Computed values

With HSE06, we obtain for Si substituting for In (next to 4 As) in In4AlN2As3 (space group Cm) (1 in 12) a density of states within about 0.4 eV of the Fermi energy of 0.069 states/eV per atom.
Calculations on tetragonal HfAuIn (space group I4/mmm) with r2SCAN+SOC (remark: doubtful: it includes the strain energy of another functional's geometry) yield an enthalpy of formation of -0.4 eV atom⁻¹.
Calculations on a Hg-for-Al substitution (site 8 of 15) in orthorhombic Co4Al13 (space group Pnnm) (1/78 substitution) with r2SCAN+rVV10 yield a substitution energy of 1.3 eV.
Calculations on a Cl-for-O substitution (site 2 of 2) in monoclinic ReO2F3 (space group P21/c) (1/16 substitution) with r²SCAN (remark: doubtful: the result may have an error that comes from the set-up or the analysis) yield a largest atomic spin magnetic moment of 0.415 Bohr magnetons.
With r2SCAN+rVV10, we obtain for Al substituting for Ge (site 3 of 3) in Sn3Ge3Se2Te4 (space group P1) (1 in 6) a substitution energy of -0.2 eV.
Calculations on Hf substituting for Zr in Zr2MoB6 (space group P6/mmm) (1 in 12) with HSE06 yield a density of states within about 0.4 eV of the Fermi energy of 0.282 states/eV per atom.
With HSEsol, we obtain for monoclinic MgAg5Ga6 (space group C2/m) a density of states within about 0.4 eV of the Fermi energy of 0.291 states/eV per atom.
With r²SCAN, we obtain for a Zr-for-Hf substitution in tetragonal Hf2TaPt9 (space group P4/mmm) (1/4 substitution) a density of states within about 0.4 eV of the Fermi energy of 0.602 states/eV per atom.
With r²SCAN, we obtain for tetragonal SrCa3Au4 (space group P4/mmm) a density of states within about 0.4 eV of the Fermi energy of 0.604 states/eV per atom.
With SG4, we obtain for a Ni-for-Ru substitution in tetragonal YRuIrB2 (space group I-4m2) (1/5 substitution) a density of states within about 0.4 eV of the Fermi energy of 0.319 states/eV per atom.
With MS2, we obtain for a neutral Al antisite on the Sc site (site 1 of 2) in monoclinic Sc2In3AlN6 (space group Cm) (calculated in a cell of 24 atoms) a calculated maximum bandgap in the neighbourhood of the Fermi energy of 1.414 eV and a calculated HOMO-LUMO energy gap ΔEHL of 1.414 eV.
With WC, we obtain for an Al-for-Ag substitution in cubic Ag3AsO4 (space group P-43n) (16.7% Al doping) (remark: doubtful: the average over energy may be far from the value at the Fermi level itself, and can even change the other way) a density of states within about 0.4 eV of the Fermi energy of 0.276 states/eV per atom.
With PBEsol, we obtain for cubic Ba2IrO6 (space group Fm-3m) a Poisson's ratio (Voigt–Reuss–Hill average) of 0.332, a vL (polycrystal) of 3.714 km s⁻¹, an isotropic aggregate VS of 1.864 km s⁻¹ and a Debye temperature (elastic) of 254.3 K.
Calculations on a neutral Mg-on-Pb antisite (next to 5 Se and 1 Te) in Mg2Pb2Se3Te (space group P1) (32-atom cell, from the pure elements) with r²SCAN yield a formation enthalpy of -1.3 eV.
With PBEsol, we obtain for an Ir-for-W substitution in monoclinic WB (space group C2/c) (1/14 substitution) a substitution energy of 1.4 eV.
Calculations on a two-dimensional crystal of trigonal Ca2PbI6 (space group P-31m) (thickness of 3 layers) with r2SCAN+D3(BJ) yield a calculated bandgap energy of 3.8 eV.
Calculations on orthorhombic Zr2Co3Ni3 (space group Pmmm) with PBEsol yield a net magnetization of 0.3 μB/atom.
Calculations on a Te-for-Br substitution in monoclinic WCl3Br (space group C2/m) (1/6 substitution) with rVV10 yield an a-axis lattice constant of 12.02 Å, a b-axis length of 6.748 Å, a unit-cell parameter c of 8.041 Å, an avg. dopant–NN distance (2 neighbors) of 2.759 Å and a change in average atomic volume of 0.662 %.
Calculations on an Au-for-Ni substitution in triclinic Nb5Ni4P4 (space group P-1) (1/8 substitution) with r²SCAN yield a substitution energy of 2.1 eV.
Calculations on the (11-20) surface of Ga4BP4Sb (space group R3m) (3.8 Å film) with HISS (remark: doubtful: this k-mesh is coarse for a metal) yield an IP of 5.9 eV.
Calculations on a two-dimensional crystal of monoclinic CaCdI4 (space group C2/m) (thickness of 2 layers) with rVV10 yield a calculated bandgap energy of 2.2 eV.
Calculations on a (101) slab of tetragonal Sr2YCu3O6 (space group P4/mmm) (10.7 Å thick film) with r2SCAN+D3(BJ)-ATM (remark: doubtful) yield a density of states within about 0.2 eV of the Fermi energy of 0.266 states/eV per atom.
With PBEsol, we obtain for a (010) slab of monoclinic Y2Cu2Ga (space group C2/c) (8.1 Å thick film) a density of states within about 0.2 eV of the Fermi energy of 0.885 states/eV per atom.
Calculations on a (110) slab of tetragonal Ti5Ru4Zn (space group P4/mmm) (8.6 Å thick film) with HISS yield a work function Φ of 4.6 eV.
With PBEsol, we obtain for a (010) slab of orthorhombic MgCd2S3 (space group Immm) (10.7 Å thick film) an IP of 5.2 eV.
With LDA, we obtain for a (010) slab of monoclinic PtNiCu2Al6 (space group Cm) (4.1 Å thick film) a work function Φ of 4.6 eV.
With HSE06, we obtain for the (001) surface of VB3 (space group C2/m) (5.5 Å film) (remark: doubtful: it includes the strain energy of another functional's geometry) a surface energy σ of 2.9 J m⁻².
With HSE06, we obtain for an Ag-for-Sn substitution in monoclinic Ca2SnTe3 (space group C2/m) (1/5 substitution) a calculated maximum bandgap in the neighbourhood of the Fermi energy of 1.876 eV and a calculated HOMO-LUMO energy gap ΔEHL of 0.000 eV.
As measured, AgAlO2 (Pna21) has a band gap of 2.83 eV. With r²SCAN, we obtain for tetragonal AgAlO2 (space group I-42d) a calculated maximum bandgap in the neighbourhood of the Fermi energy of 1.174 eV and a calculated HOMO-LUMO energy gap ΔEHL of 1.174 eV.
Calculations on a (100) slab of tetragonal Ti2VC3 (space group I4/mmm) (6.0 Å thick film) with r²SCAN yield an average nearest-neighbour interatomic distance of 1.998 Å, a distance between the top and bottom atomic planes of the slab of 4.491 Å and a minimum nearest-neighbour distance of 1.935 Å.
Measurements on URu2Si2 (I4/mmm) find an ordered moment of 0.03 μB (CeCu2Si2 type, for U). With HSE06, we obtain for tetragonal URu2Si2 (space group I4/mmm) (remark: not the ground state) a density of states within about 0.2 eV of the Fermi energy of 0.333 states/eV per atom, a spin polarisation near the Fermi level of -19.33 % and a largest atomic spin magnetic moment of 2.254 Bohr magnetons.
Calculations on a Ti-for-La substitution (8-fold site) in X1-La2SiO5 (1/8 substitution) with r²SCAN yield a total spin moment ms of the cell of 1 Bohr magnetons.